First-principles data

## trirutile MgTa2O6
DFT-PBE results
remark: doubtful: it includes the strain energy of another functional's geometry
formation energy per atom: -2.85 eV per atom

## InGaSe2 (space group P3m1)
HSE06@PBE results
computed direct band gap: 1.149 eV

## Al4 Cu1 Pt1 (space group Cmmm)
DFT-r2SCAN results
electronic density of states near the Fermi level (within about 0.2 eV): 0.310 states/eV per atom

## Co1 Ni1 Pt1 Ru1 (space group P4mm)
DFT-PBEsol results
mean atomic volume: 12.3 Å³/atom

## Ga1 Sb1
DFT-r2SCAN results
mean atomic volume: 28.8 Å³/atom

## wurtzite CdTe
PBE0 results
computed direct band gap: 2.015 eV
experiment: CdTe (P63mc): band gap = 1.47 eV (film, UV-Vis absorption)

## O4 Si1 Sn1 (space group C2)
DFT-PBE results
formation energy per atom: -2.04 eV per atom

## cubic Sc2O3, +3.38% [001]/[110] shear strain
DFT-PBEsol results
computed direct band gap: 3.787 eV
experiment: unstrained Sc2O3 (Ia-3): band gap = 5.9 eV (single crystal)

## monoclinic HfO2 (space group P21/c), -1% isotropic strain within the (010) plane
DFT-PBEsol results
computed direct band gap: 4.195 eV
experiment: unstrained HfO2 (monoclinic, P21/c): smallest direct gap = 5.61 eV (powder, 300 K, diffuse reflectance)

## S8 Sn3 Zr1 (space group R-3m), +1.5% isotropic strain within the (0001) plane
PET-OMat-S+D3(BJ) (machine-learned potential) results
remark: without LO-TO splitting
highest optical phonon frequency at Γ: 317 1/cm

## Cd1 Te5 Zn4 (space group R3m)
DFT-PBEsol results
D_calc: 5.767 g/cc
avg. NN distance r_NN: 2.642 angstrom
cell parameter a: 4.345 angstrom
c-axis length: 53.48 angstrom
⟨d⟩ from the Te site to its 4 NNs: 2.667 angstrom

## Pd3Fe (space group C2/m)
WC results
electronic density of states near the Fermi level (within about 0.2 eV): 0.927 states/eV per atom
average band velocity magnitude at E_F: 3.386 10⁵ m/s
spin polarization around the Fermi energy: -59.18 %
maximum site-projected spin moment: 3.131 μ_B
experiment: Pd3Fe (Pm-3m): ordered moment = 2.86 μB (for Fe, ordered alloy, neutron diffraction)

## Cs2AgInCl6 double perovskite (space group Fm-3m)
HSE06@PBE results
computed direct band gap: 2.255 eV

## Cu2CdSnO4 (space group P312)
DFT-r2SCAN results
mean atomic volume: 13.8 Å³/atom

## Na3Ca2Cl7 (space group I4/mmm)
DFT-PBEsol results
direction-averaged hole mass m_h (harmonic mean): 2.684 mₑ

## NiAs-type MoN (space group P63/mmc), +2.25% isotropic strain within the (10-10) plane
SevenNet-l3i5 (machine-learned potential) results
strain energy: 18.73 meV per atom
avg. in-plane stress (+ = tension): 12.92 GPa

## As2 Pb1 S4 (space group Pnma), under 4 GPa pressure
HSE06@PBE results
computed VBM–CBM gap: 1.11 eV

## Al5 As3 Ga1 P3 (space group P3m1), +1% isotropic strain within the (0001) plane
DFT-r2SCAN results
cell parameter a: 3.981 angstrom
c-axis length: 19.22 angstrom
D_calc: 3.288 g/cc
avg. NN distance r_NN: 2.404 angstrom
distance from aluminum to the closest atom in its first coordination shell: 2.369 angstrom
maximum first-shell bond length around aluminum: 2.457 angstrom

## Ag1 Cr2 K3 O8 (space group P-3m1), +2.25% [0001]/[1-100] shear strain
PET-MAD-S 1.6 (machine-learned potential) results
strain energy: 0.302 meV per atom
σ_shear: 0.258 GPa

## O2 Si1 (space group Ama2), -2% isotropic strain within the (100) plane
DFT-PBEsol results
remark: without LO-TO splitting
highest optical phonon frequency at Γ: 1194 1/cm
experiment: unstrained O2 Si1 (P42/mnm): highest zone-centre phonon = 966.2 cm⁻¹ (Raman)

## alpha-Ti, ε_biax = +1% in the (0001) plane, all other strains zero
DFT-PBE results
avg. NN distance r_NN: 2.883 angstrom
distance from titanium to the closest atom in its first coordination shell: 2.883 angstrom
maximum first-shell bond length around titanium: 2.963 angstrom

## Pb1 Te2 Zn1, two-dimensional (2D) nanosheet
DFT-PBE results
remark: doubtful
ionization potential: 5.46 eV

## Ge1 K1 O4 V1 (space group Pna21)
PBE+U results
maximum site-projected spin moment: 1.880 μ_B

## Al1 N4 Sc3 (space group P-43m), uniaxial strain ∥ [110]: +0.75%
SevenNet-0+D3(BJ) (machine-learned potential) results
remark: without LO-TO splitting
highest optical phonon frequency at Γ: 686 1/cm